With r2SCAN meta-GGA, we obtain for rhombohedral Gd2H4S (R-3m) a volume per atom of 12 A^3/atom.
With r2SCAN meta-GGA, we obtain for MgHfBi (P4/nmm) a volume per atom of 24 A^3/atom.
With r2SCAN meta-GGA, we obtain for RbTaMoO6 (P41) a volume per atom of 16 A^3/atom.
With r²SCAN+rVV10, we obtain for BiSe (P4/nmm) a volume per atom of 28 A^3/atom. Experimentally, BiSe (Fm-3m) has a volume of 26.87 Å³/atom (diffraction).